Calculated properties

HSE06+D3(BJ) run on Hf3S5Se in R3 finished: theoretical band gap = 1.45 eV; vs lab value: Hf3S5Se (alloy, P-3m1): band gap 1.73 eV (300 K, optical absorption edge)
r²SCAN+D3(BJ) run on ZnTiO3 in Cmc21, +3% uniaxial strain along [010], other dimensions held finished: theoretical band gap = 2.73 eV; vs lab value: unstrained ZnTiO3 (R-3): band gap 3.1 eV
r²SCAN run on La2NiCuC in P4/mmm, on the lattice of La2NiZnC finished: theoretical band gap = 0.00 eV
SCAN run on Mo2Zr2CN3 in Cmmm, on the lattice of Zr2Nb2CN3 finished: theoretical band gap = 0.00 eV
GGA-PBEsol run on HgRb4Sb2 in R-3m finished: theoretical band gap = 0.77 eV
DD-RSH-CAM run on BaCaAg2Te2F2 in P4mm finished: theoretical band gap = 2.67 eV
SOGGA run on zinc-blende ZnSe in F-43m, +3% uniaxial strain along [001] finished: theoretical band gap = 1.19 eV; vs lab value: unstrained ZnSe (F-43m): band gap 2.6 eV (300 K)
PBE0 run on Ca4SeSF4 in Cmmm finished: theoretical band gap = 4.69 eV
optB86b-vdW run on NbTaZr2Ge2 in P-4m2 finished: theoretical band gap = 0.00 eV
r²SCAN+D3(BJ)+SOC run on La6ZnGaIn4 in I4/mmm finished: theoretical band gap = 0.00 eV
HISS run on SnPAsO6 in P312 finished: theoretical band gap = 4.49 eV
MS2 run on TaPd2 in Immm, +1.2% biaxial strain in the (001) plane finished: theoretical band gap = 0.00 eV
r²SCAN run on Ga3In2As4Sb in R3m, -2% biaxial strain in the (0001) plane finished: theoretical band gap = 0.00 eV
HSE run on Zn2TlKF6 in Fm-3m finished: theoretical band gap = 5.69 eV
sX-LDA run on CuMoHf2 in Fm-3m, on the lattice of Hf2MoPd finished: theoretical band gap = 0.00 eV
WC run on V4WMn in F-43m finished: theoretical band gap = 0.00 eV
r²SCAN run on AlWS3O in P-1 finished: theoretical band gap = 0.00 eV
GW (G0W0 from r²SCAN) run on SnCuYSe2S in Cc, +2.4% biaxial strain in the (100) plane, other dimensions held finished: theoretical band gap = 1.76 eV
DD-r²SCANH run on GaScLi2Se4 in I-4 finished: theoretical band gap = 3.85 eV
r²SCAN run on CdGa2PbAs4 in I-42m finished: theoretical band gap = 0.00 eV
HSEsol run on Ti4CSb2N in P-3m1 finished: theoretical band gap = 0.00 eV
HISS run on CdHfNAs in R-3m finished: theoretical band gap = 0.00 eV
DD-RSH-CAM+SOC run on FeC4O4 in Ibam finished: theoretical band gap = 5.16 eV
LDA run on Mg2HgS3 in Cm finished: theoretical band gap = 0.89 eV